Computed values

## HfZrCN (space group P2/m), started as P2/m (form 1)
PBEsol results
average volume per atom: 12.0 Å³ per atom

## CrMoO4 (space group Cmmm)
SevenNet-l3i5 (machine-learned potential) results
remark: doubtful: it relaxed to a cell whose proportions differ from the given one's by over 8%
average volume per atom: 11.1 Å³ per atom

## zincblende tin carbide
LDA results
average volume per atom: 15.9 Å³ per atom

## LiF (space group Fm-3m), -0.5% biaxial strain in the (001) plane
r2SCAN results
average volume per atom: 8.1 Å³ per atom
lab value: unstrained LiF (Fm-3m): volume = 8.17 Å³/atom (diffraction)

## ordered Hf0.25Ti0.75Se2 (space group P-4m2), at 1 GPa
PET-MAD-S 1.6 (machine-learned potential) results
average volume per atom: 22.1 Å³ per atom

## Ti4WC2N3 (space group R3m)
PBEsol results
average volume per atom: 9.6 Å³ per atom

## beta-NaFeO2-type magnesium silicon nitride
PBE+D3(BJ) results
average volume per atom: 10.7 Å³ per atom

## Pb6SeTe5 (space group P-3m1), -2% uniaxial strain along [11-20]
r2SCAN results
average volume per atom: 33.7 Å³ per atom

## zinc silicate (space group I-42d)
PET-OMat-S (machine-learned potential) results
average volume per atom: 11.8 Å³ per atom
lab value: Zn2SiO4 (R-3): volume = 12.52 Å³/atom (diffraction)

## Li2NiAs2 (space group Cmcm)
PBE results
average volume per atom: 16.8 Å³ per atom

## LaCeMg2 (space group Fm-3m), -0.5% biaxial strain in the (001) plane
PBEsol results
average volume per atom: 28.4 Å³ per atom

## ZrRuN2 (space group P-6m2)
MACE-MPA-0 (machine-learned potential) results
average volume per atom: 11.0 Å³ per atom

## BAlSb2 (space group P-4m2), -1.2% uniaxial strain along [110]
MACE-MPA-0 (machine-learned potential) results
average volume per atom: 23.7 Å³ per atom

## Fe3MnB4 (space group Pm), -2% biaxial strain in the (001) plane
PET-OMat-S (machine-learned potential) results
average volume per atom: 7.9 Å³ per atom

## strontium zirconate (space group Cmcm), -2.25% biaxial strain in the (001) plane
CHGNet 0.3.0 (machine-learned potential) results
average volume per atom: 14.0 Å³ per atom
lab value: unstrained SrZrO3 (Pnma): volume = 13.79 Å³/atom (diffraction)

## ordered SnS1.25Se0.75 (space group R3m)
PBEsol results
average volume per atom: 24.4 Å³ per atom

## ordered Cd0.5Hg0.5Se (space group P-4m2), -0.5% biaxial strain in the (001) plane
Stillinger-Weber (force field) results
average volume per atom: 27.8 Å³ per atom

## InAl2NAs2 (space group Imm2)
PBEsol results
average volume per atom: 19.6 Å³ per atom

## Sc3YB2N6 (space group Cm), -3% biaxial strain in the (100) plane
PET-OMAD-S (machine-learned potential) results
average volume per atom: 13.9 Å³ per atom

## wurtzite boron nitride, -1.2% uniaxial strain along [1-100]
revPBE results
average volume per atom: 5.9 Å³ per atom
lab value: unstrained BN (F-43m): volume = 5.91 Å³/atom (diffraction)

## Pb6SeS2Te3 (space group P31m)
r2SCAN results
average volume per atom: 39.2 Å³ per atom

## rutile TiO2 (space group P42/mnm), +1.5% biaxial strain in the (001) plane
PBE results
average volume per atom: 10.9 Å³ per atom
lab value: unstrained TiO2 (P42/mnm): volume = 10.40 Å³/atom (diffraction)

## W2MoCo (space group Fm-3m), -0.8% uniaxial strain along [111]
EAM (force field) results
average volume per atom: 15.0 Å³ per atom

## Al2Cu5Ni (space group R-3m)
PBEsol results
average volume per atom: 11.8 Å³ per atom

## t-zirconia, +1% biaxial strain in the (001) plane
MACE-MPA-0 (machine-learned potential) results
average volume per atom: 11.9 Å³ per atom
lab value: unstrained ZrO2 (P42/nmc): volume = 11.13 Å³/atom (diffraction)

## Cr2FeS2Se2 (space group C2/m), -0.8% biaxial strain in the (001) plane
PBE results
average volume per atom: 17.2 Å³ per atom

## SnRuBa2O6 (space group P4/mmm)
MACE-MPA-0 (machine-learned potential) results
average volume per atom: 14.2 Å³ per atom

## SnTlF3 (space group Pm-3m)
PBEsol results
average volume per atom: 19.9 Å³ per atom

## cadmium germanium arsenide (space group Amm2), -1% biaxial strain in the (001) plane
SevenNet-0 (machine-learned potential) results
average volume per atom: 26.7 Å³ per atom

## fcc Sb (space group Fm-3m)
PBEsol results
remark: doubtful
average volume per atom: 26.2 Å³ per atom
lab value: volume = 24.49 Å³/atom (diffraction)

## Al3Ga4N7 (space group R3m)
PBEsol results
average volume per atom: 11.0 Å³ per atom

## Zr2NbN3 (space group P-3m1), +2.4% biaxial strain in the (11-20) plane
PBE results
average volume per atom: 12.0 Å³ per atom